DFT results

PBE+D3(BJ) gives I substituting for Se in Ga4SeS3 (space group P3m1) (under -2.4% of biaxial strain in the (0001) plane, 1 in 4) a theoretical widest DOS gap near the Fermi level E_F of 1.329 eV and a theoretical highest occupied to lowest unoccupied eigenvalue gap of 0.000 eV.
PBE+D3(BJ) gives As substituting for S (site 2 of 4) in Al2SeS (space group P3m1) (1 in 12) a theoretical widest DOS gap near the Fermi level E_F of 0.676 eV and a theoretical highest occupied to lowest unoccupied eigenvalue gap of 0.126 eV.
r2SCANh predicts that a neutral vacant Y site (VY) in Y₂TeO₆ (space group R3̄) (36-atom supercell) has a theoretical widest DOS gap near the Fermi level E_F of 2.321 eV, a theoretical highest occupied to lowest unoccupied eigenvalue gap of 1.633 eV, a total magnetization of the cell of 3 μ_B and a largest local magnetic moment (spin contribution) of 0.593 μ_B.
DFT-LDA gives a neutral I vacancy (4-fold site) in CsCu2I3 (space group Cmcm) (24-atom cell) a theoretical widest DOS gap near the Fermi level E_F of 1.561 eV and a theoretical highest occupied to lowest unoccupied eigenvalue gap of 0.000 eV.
r2SCAN+D3(BJ) predicts that a neutral vacant Te site (VTe) in Mg₄S₂SeTe (space group P3m1) (32-atom supercell) has a theoretical widest DOS gap near the Fermi level E_F of 1.631 eV and a theoretical highest occupied to lowest unoccupied eigenvalue gap of 1.631 eV.
WC gives Ge₅Si₃ (space group P3m1) a theoretical widest DOS gap near the Fermi level E_F of 0.310 eV and a theoretical highest occupied to lowest unoccupied eigenvalue gap of 0.310 eV.
HSE06+D3(BJ) gives MgZn₃S₂Se₂ (space group P3m1) a theoretical widest DOS gap near the Fermi level E_F of 2.728 eV and a theoretical highest occupied to lowest unoccupied eigenvalue gap of 2.728 eV.
PBE+D4 gives a neutral native S interstitial (Sᵢ) in Ga₄Se₃S (space group P3m1) (-2.4% biaxial strain in the (0001) plane, 32-atom supercell) a theoretical widest DOS gap near the Fermi level E_F of 0.978 eV and a theoretical highest occupied to lowest unoccupied eigenvalue gap of 0.978 eV.
WC gives a P-for-Se substitution (PSe) in Mg₃S₂Se (space group P3̄m1) (sublattice concentration 1/4) (remark: doubtful: the moment doesn't fit the electron count, so bands are partly filled on this k-mesh) a theoretical widest DOS gap near the Fermi level E_F of 1.398 eV and a theoretical highest occupied to lowest unoccupied eigenvalue gap of 0.000 eV.
GGA-PBE gives K₂NiF₄ (potassium tetrafluoronickelate) (space group I4/mmm) a theoretical widest DOS gap near the Fermi level E_F of 1.693 eV.
HSEsol gives a neutral Zn vacancy (site 1 of 3) in Mg3Zn3Se5O (space group R3) (24-atom cell) (remark: doubtful: the moment doesn't fit the electron count, so bands are partly filled on this k-mesh) a theoretical widest DOS gap near the Fermi level E_F of 1.662 eV, a theoretical highest occupied to lowest unoccupied eigenvalue gap of 0.000 eV, a total magnetization of the cell of 0.989 μ_B and a largest local magnetic moment (spin contribution) of 0.392 μ_B.
HSEsol predicts that ZnFe₂HfO₆ (space group R3) has a theoretical widest DOS gap near the Fermi level E_F of 3.558 eV, a theoretical highest occupied to lowest unoccupied eigenvalue gap of 3.558 eV and a largest local magnetic moment (spin contribution) of 3.954 μ_B.
r²SCAN predicts that Mg₂BeZn₂S₅ (space group R3m) has a theoretical widest DOS gap near the Fermi level E_F of 3.435 eV and a theoretical highest occupied to lowest unoccupied eigenvalue gap of 3.435 eV.
Experimentally, SiO2 (P3221) has a band gap of 9.0 eV (quartz, approximate). HSE gives α-quartz SiO2 (space group P3221) a theoretical widest DOS gap near the Fermi level E_F of 7.671 eV and a theoretical highest occupied to lowest unoccupied eigenvalue gap of 7.671 eV.
r2SCAN+rVV10 gives a neutral vacant As site (VAs) (next to 6 Ag and 3 Na) in Na₃Sc₃Ag₆As₄P₂ (space group P321) (36-atom supercell) a theoretical widest DOS gap near the Fermi level E_F of 0.550 eV and a theoretical highest occupied to lowest unoccupied eigenvalue gap of 0.000 eV.
When GaP0.75As0.25 (alloy, F-43m) is measured, the band gap is 2.12 eV (300 K, indirect, single-crystal epitaxial film, optical measurement). GGA-PBEsol gives neutral interstitial O (Oᵢ) in Ga₄AsP₃ (space group P4̄3m) (32-atom supercell) a theoretical widest DOS gap near the Fermi level E_F of 1.160 eV and a theoretical highest occupied to lowest unoccupied eigenvalue gap of 1.160 eV.
GGA-PBE predicts that Cd₂Zn₂SeTe₃ (space group R3m) has a theoretical widest DOS gap near the Fermi level E_F of 0.424 eV and a theoretical highest occupied to lowest unoccupied eigenvalue gap of 0.424 eV.
GGA-PBEsol predicts that Al₃GaSb₄ (space group P4̄3m) has a theoretical widest DOS gap near the Fermi level E_F of 0.418 eV and a theoretical highest occupied to lowest unoccupied eigenvalue gap of 0.418 eV.
revPBE gives GaAl₂Sb₃ (space group P3m1) a theoretical widest DOS gap near the Fermi level E_F of 0.550 eV and a theoretical highest occupied to lowest unoccupied eigenvalue gap of 0.550 eV.
HSE gives ScGaAl₂O₆ (space group R3) a theoretical widest DOS gap near the Fermi level E_F of 6.481 eV and a theoretical highest occupied to lowest unoccupied eigenvalue gap of 6.481 eV.
vdW-DF-cx predicts that a neutral vacant Se site (VSe) (site 2 of 4) in GeSb₂Se₄ (space group R3m) (28-atom supercell) has a theoretical widest DOS gap near the Fermi level E_F of 0.341 eV and a theoretical highest occupied to lowest unoccupied eigenvalue gap of 0.341 eV.
As measured, ZnLa2TiO6 (P21/c) has a band gap of 3.9 eV (powder, diffuse reflectance). HSE gives ZnLa₂TiO₆ (space group R3̄) a theoretical widest DOS gap near the Fermi level E_F of 4.832 eV and a theoretical highest occupied to lowest unoccupied eigenvalue gap of 4.832 eV.
Experiment gives undoped BeO (P63mc) a band gap of 10.5 eV. GGA-PBEsol gives a neutral vacant Be site (VBe) in beta-beryllia (32-atom supercell) a theoretical widest DOS gap near the Fermi level E_F of 6.696 eV and a theoretical highest occupied to lowest unoccupied eigenvalue gap of 0.000 eV.
PBE0 gives GeBi₃SbTe₇ (space group P3m1) a theoretical widest DOS gap near the Fermi level E_F of 1.181 eV and a theoretical highest occupied to lowest unoccupied eigenvalue gap of 1.181 eV.
r²SCAN gives a neutral vacant Te site (VTe) in W₂SSe₂Te (space group P3m1) (24-atom supercell) a theoretical widest DOS gap near the Fermi level E_F of 0.650 eV and a theoretical highest occupied to lowest unoccupied eigenvalue gap of 0.650 eV.
PW91 predicts that ZnSiH₆ (space group Imma) has a theoretical widest DOS gap near the Fermi level E_F of 1.334 eV and a theoretical highest occupied to lowest unoccupied eigenvalue gap of 1.334 eV.
HSE gives a neutral vacant S site (VS) in HgZnSSe (space group P3m1) (36-atom supercell) a theoretical widest DOS gap near the Fermi level E_F of 1.158 eV and a theoretical highest occupied to lowest unoccupied eigenvalue gap of 1.158 eV.
Experimentally, undoped GeO2 (rutile, P42/mnm) has a band gap of 4.68 eV. PBE+D3(BJ) predicts that a neutral F interstitial in rutile GeO2 (space group P42/mnm) (24-atom cell) has a theoretical widest DOS gap near the Fermi level E_F of 1.161 eV and a theoretical highest occupied to lowest unoccupied eigenvalue gap of 1.161 eV.
r2SCAN+rVV10 predicts that a Si-for-Al substitution (SiAl) in Sc₂InAlO₆ (space group R3) (sublattice concentration 1/4) has a theoretical widest DOS gap near the Fermi level E_F of 3.957 eV and a theoretical highest occupied to lowest unoccupied eigenvalue gap of 0.000 eV.
HSE gives HfGe₂SiO₈ (space group Pmmm) a theoretical widest DOS gap near the Fermi level E_F of 3.254 eV and a theoretical highest occupied to lowest unoccupied eigenvalue gap of 3.254 eV.
PBE0@PBE predicts that Li8BC7 (space group Fmm2) (close pair) has a theoretical widest DOS gap near the Fermi level E_F of 2.390 eV, a theoretical highest occupied to lowest unoccupied eigenvalue gap of 2.390 eV, a total magnetization of the cell of 2 μ_B and a largest local magnetic moment (spin contribution) of 0.177 μ_B.
HSE06@PBE predicts that WMoO₆ (space group P4/n) has a theoretical widest DOS gap near the Fermi level E_F of 2.497 eV and a theoretical highest occupied to lowest unoccupied eigenvalue gap of 2.497 eV.